First-principles data

We ran r2SCAN on Ag1 Cu2 P1 S4 (space group Pmn21, no. 31) and found that its lattice thermal conductivity κ_a at 300 K from r2SCAN BTE calculations is 1.32 W/(m K), its κ_lat,b (300 K, BTE, r2SCAN) is 1.17 W/(m K), its lattice contribution to the c-axis thermal conductivity at 300 K from Boltzmann transport theory at the r2SCAN level is 1.28 W/(m K), its phonon mean free path at 50% cumulative lattice thermal conductivity at 300 K (BTE, r2SCAN) is 67.9 nm, its Tr(κ_L)/3 of the isotopically pure material at 300 K (BTE, r2SCAN functional) is 1.26 W/(m K) and its τ_4ph⁻¹/τ_tot⁻¹ for heat-carrying modes (r2SCAN-BTE, T = 300 K) is 19.0 %. When defect-spinel Al2S3 is calculated with r2SCAN, the lattice thermal conductivity κ_a at 300 K from r2SCAN BTE calculations is 6.16 W/(m K), the κ_lat,b (300 K, BTE, r2SCAN) is 6.16 W/(m K), the lattice contribution to the c-axis thermal conductivity at 300 K from Boltzmann transport theory at the r2SCAN level is 5.82 W/(m K), the phonon mean free path at 50% cumulative lattice thermal conductivity at 300 K (BTE, r2SCAN) is 70.0 nm, the Tr(κ_L)/3 of the isotopically pure material at 300 K (BTE, r2SCAN functional) is 6.06 W/(m K) and the τ_4ph⁻¹/τ_tot⁻¹ for heat-carrying modes (r2SCAN-BTE, T = 300 K) is 3.5 %. When Mg1 Se1 Te1 Zn1 (space group R3m, no. 160) is calculated with r2SCAN+rVV10, the lattice thermal conductivity κ_a at 300 K from r2SCAN BTE calculations is 6.96 W/(m K), the κ_lat,b (300 K, BTE, r2SCAN) is 6.96 W/(m K), the lattice contribution to the c-axis thermal conductivity at 300 K from Boltzmann transport theory at the r2SCAN level is 7.67 W/(m K), the phonon mean free path at 50% cumulative lattice thermal conductivity at 300 K (BTE, r2SCAN) is 53.6 nm, the Tr(κ_L)/3 of the isotopically pure material at 300 K (BTE, r2SCAN functional) is 7.54 W/(m K) and the τ_4ph⁻¹/τ_tot⁻¹ for heat-carrying modes (r2SCAN-BTE, T = 300 K) is 21.6 %. We ran r2SCAN on S2 Sc2 Te1 (space group Immm, no. 71) and found that its lattice thermal conductivity κ_a at 300 K from r2SCAN BTE calculations is 6.48 W/(m K), its κ_lat,b (300 K, BTE, r2SCAN) is 7.56 W/(m K), its lattice contribution to the c-axis thermal conductivity at 300 K from Boltzmann transport theory at the r2SCAN level is 4.41 W/(m K), its phonon mean free path at 50% cumulative lattice thermal conductivity at 300 K (BTE, r2SCAN) is 23.2 nm, its Tr(κ_L)/3 of the isotopically pure material at 300 K (BTE, r2SCAN functional) is 6.22 W/(m K) and its 4ph share of heat-carrying phonon scattering at T = 300 K in r2SCAN is 15.13 %. When Ga1 Hg1 Sb1 Te1 (space group R3m, no. 160) is calculated with r2SCAN+rVV10 (remark: without scattering by electrons), the lattice thermal conductivity κ_a at 300 K from r2SCAN BTE calculations is 2.15 W/(m K), the κ_lat,b (300 K, BTE, r2SCAN) is 2.15 W/(m K), the lattice contribution to the c-axis thermal conductivity at 300 K from Boltzmann transport theory at the r2SCAN level is 1.23 W/(m K), the Tr(κ_L)/3 of the isotopically pure material at 300 K (BTE, r2SCAN functional) is 1.86 W/(m K) and the lattice contribution to the thermal conductivity at 300 K, maximized over direction (Boltzmann equation, r2SCAN functional) is 2.15 W/(m K). When DyMoB4 (space group Pbam) is calculated with r2SCAN, the lattice thermal conductivity κ_a at 300 K from r2SCAN BTE calculations is 30.24 W/(m K), the κ_lat,b (300 K, BTE, r2SCAN) is 28.18 W/(m K), the lattice contribution to the c-axis thermal conductivity at 300 K from Boltzmann transport theory at the r2SCAN level is 36.30 W/(m K), the phonon mean free path at 50% cumulative lattice thermal conductivity at 300 K (BTE, r2SCAN) is 259.3 nm, the Tr(κ_L)/3 of the isotopically pure material at 300 K (BTE, r2SCAN functional) is 34.62 W/(m K) and the τ_4ph⁻¹/τ_tot⁻¹ for heat-carrying modes (r2SCAN-BTE, T = 300 K) is 1.3 %. We ran r2SCAN+rVV10 on In1 Sb1 Se1 Zn1 (space group R3m, no. 160) (remark: without scattering by electrons) and found that its lattice thermal conductivity κ_a at 300 K from r2SCAN BTE calculations is 3.77 W/(m K), its κ_lat,b (300 K, BTE, r2SCAN) is 3.77 W/(m K), its lattice contribution to the c-axis thermal conductivity at 300 K from Boltzmann transport theory at the r2SCAN level is 3.79 W/(m K), its Tr(κ_L)/3 of the isotopically pure material at 300 K (BTE, r2SCAN functional) is 3.80 W/(m K) and its lattice contribution to the thermal conductivity at 300 K, maximized over direction (Boltzmann equation, r2SCAN functional) is 3.79 W/(m K). When Cu2MgSiTeSe3 (space group Cm) is calculated with r2SCAN, the lattice thermal conductivity κ_a at 300 K from r2SCAN BTE calculations is 4.24 W/(m K), the κ_lat,b (300 K, BTE, r2SCAN) is 4.77 W/(m K), the lattice contribution to the c-axis thermal conductivity at 300 K from Boltzmann transport theory at the r2SCAN level is 4.11 W/(m K), the phonon mean free path at 50% cumulative lattice thermal conductivity at 300 K (BTE, r2SCAN) is 143.3 nm, the Tr(κ_L)/3 of the isotopically pure material at 300 K (BTE, r2SCAN functional) is 4.44 W/(m K) and the τ_4ph⁻¹/τ_tot⁻¹ for heat-carrying modes (r2SCAN-BTE, T = 300 K) is 13.6 %. When ZnSiAs2 (I-42d) is measured, the thermal conductivity is 14 W/(m K) (298 K) and the thermal conductivity is 0.14 W/(cm K) (300 K). When chalcopyrite ZnSiAs2 is calculated with r2SCAN+rVV10, the lattice thermal conductivity κ_a at 300 K from r2SCAN BTE calculations is 23.79 W/(m K), the κ_lat,b (300 K, BTE, r2SCAN) is 23.79 W/(m K), the lattice contribution to the c-axis thermal conductivity at 300 K from Boltzmann transport theory at the r2SCAN level is 21.27 W/(m K), the phonon mean free path at 50% cumulative lattice thermal conductivity at 300 K (BTE, r2SCAN) is 271.0 nm, the Tr(κ_L)/3 of the isotopically pure material at 300 K (BTE, r2SCAN functional) is 23.90 W/(m K) and the τ_4ph⁻¹/τ_tot⁻¹ for heat-carrying modes (r2SCAN-BTE, T = 300 K) is 9.8 %. We ran r2SCAN+rVV10 on ordered Ge0.75Si0.25Te (space group R3m, no. 160) and found that its lattice thermal conductivity κ_a at 300 K from r2SCAN BTE calculations is 4.00 W/(m K), its κ_lat,b (300 K, BTE, r2SCAN) is 4.00 W/(m K), its lattice contribution to the c-axis thermal conductivity at 300 K from Boltzmann transport theory at the r2SCAN level is 2.76 W/(m K), its phonon mean free path at 50% cumulative lattice thermal conductivity at 300 K (BTE, r2SCAN) is 15.3 nm, its Tr(κ_L)/3 of the isotopically pure material at 300 K (BTE, r2SCAN functional) is 3.66 W/(m K) and its τ_4ph⁻¹/τ_tot⁻¹ for heat-carrying modes (r2SCAN-BTE, T = 300 K) is 12.1 %. In experiments on Ge1 Te1 (R3m), the thermal conductivity is 4.4 W/(m K) and the thermal conductivity is 1.75 W/(m K) (polycrystal, 295 K, less the electrons' part, laser flash). We ran r2SCAN+D4 on Ge1 Te1 (space group Cmcm, no. 63) (remark: without scattering by electrons) and found that its lattice thermal conductivity κ_a at 300 K from r2SCAN BTE calculations is 5.81 W/(m K), its κ_lat,b (300 K, BTE, r2SCAN) is 0.78 W/(m K), its lattice contribution to the c-axis thermal conductivity at 300 K from Boltzmann transport theory at the r2SCAN level is 6.01 W/(m K), its Tr(κ_L)/3 of the isotopically pure material at 300 K (BTE, r2SCAN functional) is 4.31 W/(m K) and its lattice contribution to the thermal conductivity at 300 K, maximized over direction (Boltzmann equation, r2SCAN functional) is 6.01 W/(m K). We ran r2SCAN on NaGeTe2 (space group P-1) and found that its lattice thermal conductivity κ_a at 300 K from r2SCAN BTE calculations is 0.49 W/(m K), its κ_lat,b (300 K, BTE, r2SCAN) is 0.63 W/(m K), its lattice contribution to the c-axis thermal conductivity at 300 K from Boltzmann transport theory at the r2SCAN level is 0.93 W/(m K), its phonon mean free path at 50% cumulative lattice thermal conductivity at 300 K (BTE, r2SCAN) is 18.4 nm, its Tr(κ_L)/3 of the isotopically pure material at 300 K (BTE, r2SCAN functional) is 0.77 W/(m K) and its τ_4ph⁻¹/τ_tot⁻¹ for heat-carrying modes (r2SCAN-BTE, T = 300 K) is 13.3 %. We ran r2SCAN on Ge1 Mg1 N4 Sr3 (space group Pnna, no. 52) and found that its lattice thermal conductivity κ_a at 300 K from r2SCAN BTE calculations is 3.99 W/(m K), its κ_lat,b (300 K, BTE, r2SCAN) is 4.06 W/(m K), its lattice contribution to the c-axis thermal conductivity at 300 K from Boltzmann transport theory at the r2SCAN level is 3.16 W/(m K), its phonon mean free path at 50% cumulative lattice thermal conductivity at 300 K (BTE, r2SCAN) is 41.2 nm, its Tr(κ_L)/3 of the isotopically pure material at 300 K (BTE, r2SCAN functional) is 3.82 W/(m K) and its τ_4ph⁻¹/τ_tot⁻¹ for heat-carrying modes (r2SCAN-BTE, T = 300 K) is 4.0 %. When Y7Pt2Se2 (space group Imm2) is calculated with r2SCAN+rVV10 (remark: without scattering by electrons; metallic, and in good metals electrons carry most of the heat; the lattice part leaves out scattering by electrons, so may be too high), the lattice thermal conductivity κ_a at 300 K from r2SCAN BTE calculations is 1.83 W/(m K), the κ_lat,b (300 K, BTE, r2SCAN) is 1.21 W/(m K), the lattice contribution to the c-axis thermal conductivity at 300 K from Boltzmann transport theory at the r2SCAN level is 1.04 W/(m K), the Tr(κ_L)/3 of the isotopically pure material at 300 K (BTE, r2SCAN functional) is 1.37 W/(m K) and the lattice contribution to the thermal conductivity at 300 K, maximized over direction (Boltzmann equation, r2SCAN functional) is 1.83 W/(m K). When P1 Sb3 Sn2 Zn2 (space group C2, no. 5) is calculated with r2SCAN+rVV10, the lattice thermal conductivity κ_a at 300 K from r2SCAN BTE calculations is 10.23 W/(m K), the κ_lat,b (300 K, BTE, r2SCAN) is 10.94 W/(m K), the lattice contribution to the c-axis thermal conductivity at 300 K from Boltzmann transport theory at the r2SCAN level is 10.42 W/(m K), the phonon mean free path at 50% cumulative lattice thermal conductivity at 300 K (BTE, r2SCAN) is 183.2 nm, the Tr(κ_L)/3 of the isotopically pure material at 300 K (BTE, r2SCAN functional) is 10.85 W/(m K) and the τ_4ph⁻¹/τ_tot⁻¹ for heat-carrying modes (r2SCAN-BTE, T = 300 K) is 12.0 %. When Al1 Na1 S4 Zn2 (space group I-42m, no. 121) is calculated with r2SCAN+rVV10, the lattice thermal conductivity κ_a at 300 K from r2SCAN BTE calculations is 5.86 W/(m K), the κ_lat,b (300 K, BTE, r2SCAN) is 5.86 W/(m K), the lattice contribution to the c-axis thermal conductivity at 300 K from Boltzmann transport theory at the r2SCAN level is 4.98 W/(m K), the phonon mean free path at 50% cumulative lattice thermal conductivity at 300 K (BTE, r2SCAN) is 65.7 nm, the Tr(κ_L)/3 of the isotopically pure material at 300 K (BTE, r2SCAN functional) is 5.65 W/(m K) and the τ_4ph⁻¹/τ_tot⁻¹ for heat-carrying modes (r2SCAN-BTE, T = 300 K) is 13.8 %. Measurements on GaSe (P-6m2) find a thermal conductivity of 16.2 W/(m K) (single crystal, in the basal plane, 300 K, read from curves of Guseinov & Rasulov 1966) and a thermal conductivity of 2 W/(m K) (single crystal, along c, 300 K, read from curves of Guseinov & Rasulov 1966). When 2H ε-GaSe is calculated with r2SCAN+rVV10, the lattice thermal conductivity κ_a at 300 K from r2SCAN BTE calculations is 25.96 W/(m K), the κ_lat,b (300 K, BTE, r2SCAN) is 25.96 W/(m K), the lattice contribution to the c-axis thermal conductivity at 300 K from Boltzmann transport theory at the r2SCAN level is 1.69 W/(m K), the phonon mean free path at 50% cumulative lattice thermal conductivity at 300 K (BTE, r2SCAN) is 136.9 nm, the Tr(κ_L)/3 of the isotopically pure material at 300 K (BTE, r2SCAN functional) is 18.80 W/(m K) and the τ_4ph⁻¹/τ_tot⁻¹ for heat-carrying modes (r2SCAN-BTE, T = 300 K) is 9.0 %. When Ag1 Ga1 Te3 Zn1 (space group Cm, no. 8) is calculated with r2SCAN+rVV10, the lattice thermal conductivity κ_a at 300 K from r2SCAN BTE calculations is 2.70 W/(m K), the κ_lat,b (300 K, BTE, r2SCAN) is 3.45 W/(m K), the lattice contribution to the c-axis thermal conductivity at 300 K from Boltzmann transport theory at the r2SCAN level is 2.56 W/(m K), the phonon mean free path at 50% cumulative lattice thermal conductivity at 300 K (BTE, r2SCAN) is 72.3 nm, the Tr(κ_L)/3 of the isotopically pure material at 300 K (BTE, r2SCAN functional) is 2.97 W/(m K) and the τ_4ph⁻¹/τ_tot⁻¹ for heat-carrying modes (r2SCAN-BTE, T = 300 K) is 24.6 %. When Sr-åkermanite (Sr2MgSi2O7) is calculated with r2SCAN+rVV10, the lattice thermal conductivity κ_a at 300 K from r2SCAN BTE calculations is 3.49 W/(m K), the κ_lat,b (300 K, BTE, r2SCAN) is 3.49 W/(m K), the lattice contribution to the c-axis thermal conductivity at 300 K from Boltzmann transport theory at the r2SCAN level is 2.55 W/(m K), the phonon mean free path at 50% cumulative lattice thermal conductivity at 300 K (BTE, r2SCAN) is 34.3 nm, the Tr(κ_L)/3 of the isotopically pure material at 300 K (BTE, r2SCAN functional) is 3.20 W/(m K) and the τ_4ph⁻¹/τ_tot⁻¹ for heat-carrying modes (r2SCAN-BTE, T = 300 K) is 9.0 %. When Sc2Ti2O7 (space group C2/m) is calculated with r2SCAN, the lattice thermal conductivity κ_a at 300 K from r2SCAN BTE calculations is 7.76 W/(m K), the κ_lat,b (300 K, BTE, r2SCAN) is 6.42 W/(m K), the lattice contribution to the c-axis thermal conductivity at 300 K from Boltzmann transport theory at the r2SCAN level is 6.64 W/(m K), the phonon mean free path at 50% cumulative lattice thermal conductivity at 300 K (BTE, r2SCAN) is 42.5 nm, the Tr(κ_L)/3 of the isotopically pure material at 300 K (BTE, r2SCAN functional) is 6.94 W/(m K) and the τ_4ph⁻¹/τ_tot⁻¹ for heat-carrying modes (r2SCAN-BTE, T = 300 K) is 13.0 %. We ran r2SCAN+rVV10 on ordered Mg0.5Zn0.5Se (space group Pmn21, no. 31) and found that its lattice thermal conductivity κ_a at 300 K from r2SCAN BTE calculations is 13.89 W/(m K), its κ_lat,b (300 K, BTE, r2SCAN) is 12.08 W/(m K), its lattice contribution to the c-axis thermal conductivity at 300 K from Boltzmann transport theory at the r2SCAN level is 12.36 W/(m K), its phonon mean free path at 50% cumulative lattice thermal conductivity at 300 K (BTE, r2SCAN) is 109.1 nm, its Tr(κ_L)/3 of the isotopically pure material at 300 K (BTE, r2SCAN functional) is 13.40 W/(m K) and its τ_4ph⁻¹/τ_tot⁻¹ for heat-carrying modes (r2SCAN-BTE, T = 300 K) is 15.0 %. When Au3 La3 Sb4 (space group I-43d, no. 220) is calculated with r2SCAN+rVV10, the lattice thermal conductivity κ_a at 300 K from r2SCAN BTE calculations is 1.60 W/(m K), the κ_lat,b (300 K, BTE, r2SCAN) is 1.60 W/(m K), the lattice contribution to the c-axis thermal conductivity at 300 K from Boltzmann transport theory at the r2SCAN level is 1.60 W/(m K), the phonon mean free path at 50% cumulative lattice thermal conductivity at 300 K (BTE, r2SCAN) is 52.7 nm, the Tr(κ_L)/3 of the isotopically pure material at 300 K (BTE, r2SCAN functional) is 1.75 W/(m K) and the τ_4ph⁻¹/τ_tot⁻¹ for heat-carrying modes (r2SCAN-BTE, T = 300 K) is 4.2 %. We ran r2SCAN on Al4 Ge1 O8 (space group C2/m, no. 12) and found that its lattice thermal conductivity κ_a at 300 K from r2SCAN BTE calculations is 16.35 W/(m K), its κ_lat,b (300 K, BTE, r2SCAN) is 41.34 W/(m K), its lattice contribution to the c-axis thermal conductivity at 300 K from Boltzmann transport theory at the r2SCAN level is 20.22 W/(m K), its phonon mean free path at 50% cumulative lattice thermal conductivity at 300 K (BTE, r2SCAN) is 51.1 nm, its Tr(κ_L)/3 of the isotopically pure material at 300 K (BTE, r2SCAN functional) is 27.34 W/(m K) and its τ_4ph⁻¹/τ_tot⁻¹ for heat-carrying modes (r2SCAN-BTE, T = 300 K) is 2.7 %. We ran r2SCAN on Na1 Nb1 S2 (space group P63/mmc, no. 194) and found that its lattice thermal conductivity κ_a at 300 K from r2SCAN BTE calculations is 18.91 W/(m K), its κ_lat,b (300 K, BTE, r2SCAN) is 18.91 W/(m K), its lattice contribution to the c-axis thermal conductivity at 300 K from Boltzmann transport theory at the r2SCAN level is 4.64 W/(m K), its phonon mean free path at 50% cumulative lattice thermal conductivity at 300 K (BTE, r2SCAN) is 36.7 nm, its Tr(κ_L)/3 of the isotopically pure material at 300 K (BTE, r2SCAN functional) is 14.23 W/(m K) and its τ_4ph⁻¹/τ_tot⁻¹ for heat-carrying modes (r2SCAN-BTE, T = 300 K) is 7.7 %.